compound & space group & method & remark & result & measured \\
\hline
EuZrP2 & R-3m & r²SCAN & - & atomic volume 22 A^3/atom & - \\
CsKIBr & Pmma & PBE & - & atomic volume 59 A^3/atom & - \\
Y3Au4In2 & Amm2 & r²SCAN & - & magnetic moment per atom 0.0 μ_B/atom & - \\
Nb4MnB5 & Cmcm & r²SCAN & - & E_form -0.7 eV per atom & - \\
Eu5Nb4O16(AsO4) & I41/a & r²SCAN & the magnetic order is undecided & maximum local magnetic moment 5.97 μ_B; saturation magnetisation μ_0M_s 0.00 T & - \\
BiIrSe & P2_13 & r²SCAN & - & E_form -0.3 eV per atom & - \\
terbium chromate(V) & Cmc2_1 & r2SCAN+U & - & E_form -2.7 eV per atom & - \\
sodium orthoantimonate & P2/c & r²SCAN & - & atomic volume 12 A^3/atom & volume 12.21 Å³/atom (diffraction) \\